ordered MoSe0.5S1.5, two-dimensional crystal, +1.6% uniaxial strain along a shortest lattice vector | Stillinger-Weber (force field) | strain energy: 2.190 meV atom⁻¹ | 2D uniaxial stress σ (positive in tension): 1.496 N/m
hexagonal GST147 | DFT (LDA) | ΔEf: -0.1 eV atom⁻¹ [experiment: formation enthalpy -135.32 kJ/mol (layered tetradymite-like, 298 K, silver-saturated, extrapolated from 455-505 K, EMF of galvanic cells)]
chalcopyrite copper aluminium ditelluride, +2.4% uniaxial strain along [110], other dimensions held | hybrid DFT (HSE06) | calculated direct band gap: 1.821 eV [experiment: unstrained CuAlTe2 (I-42d): band gap 2.06 eV]
tetragonal Zr2CaPbO6 in P4/mmm, no. 123 | DFT (PBEsol) | calculated Eg: 2.8 eV
rhombohedral Ni4MgS6 in R-3, no. 148 | MACE-MPA-0 (machine-learned potential) | G_VRH: 27.57 GPa | Hill-averaged Young's modulus: 75.63 GPa | c11: 144.4 GPa | c12: 80.28 GPa | c13: 70.65 GPa | c33: 152.9 GPa
monoclinic ordered Hf0.4Ti0.6N in C2/m, no. 12, +2% biaxial strain in the (001) plane | DFT (PBEsol) (remark: doubtful: the average over energy may be far from the value at the Fermi level itself, and can even change the other way) | electronic DOS in a window of about ±0.2 eV centered on the Fermi energy: 0.404 states/eV per atom
tetragonal zirconium(IV) silicate in P-42_1m, no. 113 | mBJ | calculated Eg: 3.9 eV [experiment: ZrSiO4 (I41/amd): band gap 7.1 eV (estimate from synchrotron-excited luminescence spectra)]
orthorhombic ScB7N8 in Pmm2, no. 25 | TPSS | electronic DOS in a window of about ±0.4 eV centered on the Fermi energy: 0.091 states/eV per atom
trigonal ordered HfSe0.5Te1.5 in P3m1, no. 156 | PET-OMat-S (machine-learned potential) (remark: doubtful: it includes the strain energy of another functional's geometry) | ΔEf: -0.8 eV atom⁻¹
ZrSi2C3 in P63mc | PET-MAD-S 1.6 (machine-learned potential) | G_VRH: 58.45 GPa | Hill-averaged Young's modulus: 157.6 GPa | c11: 331.3 GPa | c12: 92.43 GPa | c13: 77.35 GPa | c33: 408.4 GPa
monoclinic ordered In0.75Ga0.25S in Cm, no. 8 | PBE+D3(BJ) | calculated direct band gap: 0.839 eV
orthorhombic titanium orthosilicate in Cmmm, no. 65 | WC | calculated direct band gap: 1.061 eV
PbSb2O6-type calcium metaantimonate in P-31m, no. 162 | GW (G₀W₀@PBE) | calculated Eg: 4.9 eV [experiment: band gap 5.0 eV (powder, optical)]
trigonal elemental selenium in P3_121, no. 152 | DFT (LDA) | bulk elastic modulus: 54 GPa [experiment: bulk modulus 9.097 GPa]
orthorhombic TaScH2 in Pmmm, no. 47 | DFT (PBEsol) (remark: without LO-TO splitting) | top zone-centre optical mode: 1485 cm-1
Pb3HfTi2O9 in P4mm | RPBE | calculated Eg: 1.8 eV
Al5P4As in Imm2, -3% uniaxial strain along [100], other dimensions held | DFT (PBEsol) | ⟨dNN⟩: 2.351 Å | shortest As–X distance (X in the first shell): 2.404 Å | distance from As to its farthest first-shell neighbor: 2.432 Å
monoclinic ordered Mg0.375Zn0.625O in Pm, no. 6 | HSE06@PBE | calculated Eg: 3.3 eV
trigonal Zn2CaN2 in P-3m1, no. 164, on the lattice of SrZn2N2 | DFT (r2SCAN) | calculated Eg: 0.7 eV [experiment: unstrained Zn2CaN2 (crystalline Zn2CaN2, P-3m1): band gap 1.9 eV (powder, 300 K, optical absorption)]
CuBiO2 in Immm, -0.75% biaxial strain in the (010) plane | LAK | directionally averaged hole effective mass (harmonic mean): 1.497 m₀ | strain energy: 1.413 meV atom⁻¹ | mean in-plane stress (negative in compression): -1.362 GPa
orthorhombic AlGa2P3 in Cmc2_1, no. 36 | HSE06@PBE | calculated Eg: 2.3 eV
HfZrN2 in P4/mmm, +3% biaxial strain in the (001) plane, other dimensions held | DFT (PBEsol) | lowest optical phonon frequency at Γ (imaginary shown as negative): 163.0 cm-1
cubic InLaLi2 in Fm-3m, no. 225 | RPBE+D3 | average volume per atom: 23 Å³/atom
orthorhombic ZnCd2CaO4 in Amm2, no. 38 | DFT (PBEsol) | calculated Eg: 0.5 eV
Sc4GaN5 in R-3m | DFT (PBE) | ρ_calc: 4.769 g/cc | ⟨dNN⟩: 2.226 Å | unit-cell parameter a: 3.170 Å | unit cell dimension c: 38.35 Å | avg. NN distance at the Ga site (6 neighbors): 2.187 Å
B1 silver monochloride, -3% biaxial strain in the (111) plane | DFT (PBEsol) (remark: without LO-TO splitting) | top zone-centre optical mode: 142 cm-1 [experiment: unstrained AgCl (Fm-3m): highest zone-centre phonon 105 cm⁻¹ (290 K, far-infrared reflection)]
tetragonal AgNaTe in P4/nmm, no. 129 | PET-OMAD-S (machine-learned potential) | bulk elastic modulus: 30 GPa
orthorhombic Al3CuPtRh in Pmmm, no. 47 | PET-OMAD-S (machine-learned potential) (remark: without LO-TO splitting) | top zone-centre optical mode: 375 cm-1
stannite-type copper manganese tin selenide, +5.4% shear strain between [001] and [100] | DFT (PBEsol) | ⟨dNN⟩: 2.421 Å | shortest Sn–X distance (X in the first shell): 2.598 Å | distance from Sn to its farthest first-shell neighbor: 2.621 Å
orthorhombic TaBiBa2O6 in Pmm2, no. 25, +4.5% biaxial strain in the (100) plane | DFT (PBE) | unit-cell parameter a: 4.007 Å | lattice constant b: 8.403 Å | unit cell dimension c: 5.824 Å | ρ_calc: 6.440 g/cc | ⟨dNN⟩: 2.144 Å | shortest Bi–X distance (X in the first shell): 2.199 Å
TiCo6Ge4Si2 in P-6m2 | PET-OMat-S (machine-learned potential) | average volume per atom: 13 Å³/atom
tetragonal Mn2LaBaO6 in P4/mmm, no. 123, spins alternating (001) planes | DFT (PBE) | average volume per atom: 12 Å³/atom